{"compound": "Hf3TiSe8", "space_group": "#166", "system": "two-dimensional crystal, 1 layer", "method": "MACE-MPA-0 (machine-learned potential)", "remark": "doubtful: it includes the strain energy of another functional's geometry", "E_form [eV per atom]": -1.3}
{"compound": "TiTa2W2Mo4", "space_group": "#12", "system": "(100) facet, 12.8 Å film", "method": "r2SCAN", "surface energy [J/m^2]": 3.3}
{"compound": "Ni2Cu", "space_group": "#15", "system": "(001) facet, 6.1 Å film", "method": "PBEsol", "net magnetic moment μ [μB per atom]": 0.4}
{"compound": "Sr2Ir3Rh", "space_group": "#166", "method": "OFR2", "E_form [eV per atom]": -0.3}
{"compound": "Co9B2Ge4", "space_group": "#121", "method": "r2SCAN", "electronic DOS in a window of about ±0.4 eV centered on the Fermi energy [states/eV per atom]": 0.590, "degree of spin polarisation around EF [%]": -30.23, "maximum local spin moment [μB]": 0.951}
{"compound": "Cs4In2S5", "space_group": "#2", "system": "Ba-for-Cs substitution (BaCs) (3-fold site), 1 in 16", "method": "HSE06", "ΔE_sub [eV]": 0.0}
{"compound": "YbBi2O4I", "space_group": "#123", "system": "neutral I-on-Yb antisite (IYb), 32-atom cell, from the pure elements", "method": "HSE06", "remark": "doubtful: it includes the strain energy of another functional's geometry", "E_f [eV]": 8.4}
{"compound": "Zr3CrAl2C2", "space_group": "#156", "system": "neutral missing Zr atom (VZr) (site 2 of 3), 32-atom cell, from the pure elements", "method": "HSE06", "remark": "doubtful: it includes the strain energy of another functional's geometry", "E_f [eV]": 5.4}
{"compound": "VB (vanadium monoboride)", "space_group": "#62", "system": "(001) facet, 4.3 Å film", "method": "PET-OMat-S (machine-learned potential)", "surface energy [J/m^2]": 3.8}
{"compound": "Sc5Pd4Al", "system": "(101) film, about 10 Å thick ({510} on the underlying cubic axes), with Au for the outermost Pd", "method": "LDA", "work function Φ [eV]": 3.5}
{"compound": "GaAlAsSb", "space_group": "#160", "system": "Mg-for-Ga substitution (MgGa) (next to 4 As), 1 in 8", "method": "r2SCAN-L", "computed largest energy gap near the Fermi level [eV]": 0.423, "computed electronic gap between occupied and empty levels [eV]": 0.000}
{"compound": "InGaN2", "space_group": "Cc", "system": "Cd substituting for In (site 1 of 2), 1 in 12", "method": "HSE06", "computed largest energy gap near the Fermi level [eV]": 0.912, "computed electronic gap between occupied and empty levels [eV]": 0.488, "maximum local spin moment [μB]": 0.329, "expt.": "In0.5Ga0.5N (alloy, wurtzite, P63mc): band gap = 1.75 eV (film, 295 K, optical absorption)"}
{"compound": "MgLaSn", "space_group": "#194", "system": "neutral missing Mg atom (VMg), 36-atom cell, from the pure elements", "method": "PBEsol", "E_f [eV]": 0.6}
{"compound": "In5Ga2P5As2", "space_group": "#44", "system": "neutral missing In atom (VIn) (site 4 of 5), 28-atom cell, from the pure elements", "method": "HSE06", "remark": "doubtful: it includes the strain energy of another functional's geometry", "E_f [eV]": 5.2}
{"compound": "Zr2Sn", "space_group": "#139", "system": "(100) facet, 9.3 Å film", "method": "PBEsol", "surface energy [J/m^2]": 1.9}
{"compound": "BiSb5Se3Te6", "space_group": "#156", "system": "neutral Se-on-Te antisite (SeTe) (site 5 of 6), 45-atom cell", "method": "r2SCAN+D3(BJ)", "average outward displacement of the defect's nearest neighbors [angstrom]": -0.071, "largest displacement magnitude among host-lattice atoms [angstrom]": 0.074}
{"compound": "TaPt2", "space_group": "#71", "system": "neutral missing Ta atom (VTa), 27-atom cell", "method": "r2SCAN", "average outward displacement of the defect's nearest neighbors [angstrom]": -0.039, "largest displacement magnitude among host-lattice atoms [angstrom]": 0.212}
{"compound": "FeNb2S6", "space_group": "#12", "system": "two-dimensional crystal, 2 layers", "method": "r2SCAN+rVV10", "net magnetic moment μ [μB per atom]": 0.3}
{"compound": "Ti3Pd3Ge2Si", "system": "(10-10)-oriented slab, about 11 Å thick (on the ordered crystal's own axes), with Sn for the outermost Ge", "method": "HSE06", "remark": "doubtful", "work function Φ [eV]": 4.2}
{"compound": "YAu2Ga2", "space_group": "I4/mmm", "system": "Zn substituting for Ga, 1 in 10", "method": "r2SCAN", "a-axis lattice constant [angstrom]": 4.016, "unit-cell edge length c [angstrom]": 12.20, "average distance from the impurity site to the 8 nearest atoms [angstrom]": 2.721, "lattice volume change on a per-atom basis [%]": -0.210}
{"compound": "PtCoCu2", "space_group": "#119", "method": "MACE-MPA-0 (machine-learned potential)", "bulk modulus K [GPa]": 164}
{"compound": "CaAu2AgAl2", "space_group": "#164", "system": "(10-10) facet, 7.7 Å film", "method": "HSE06", "computed VBM–CBM gap [eV]": 0.0}
{"compound": "Ta6Ir5Ru3Al2", "space_group": "#107", "method": "optB86b-vdW", "remark": "doubtful: it includes the strain energy of another functional's geometry", "mixing energy relative to Ta3Ru4Al and Ta3Ir4Al in the P4/mmm structure [meV/atom]": 32.10}
{"compound": "AuAl2 (purple gold)", "system": "(311)-oriented slab, about 13 Å thick, with Ga for the outermost Al", "method": "r2SCAN", "electronic DOS in a window of about ±0.2 eV centered on the Fermi energy [states/eV per atom]": 0.421}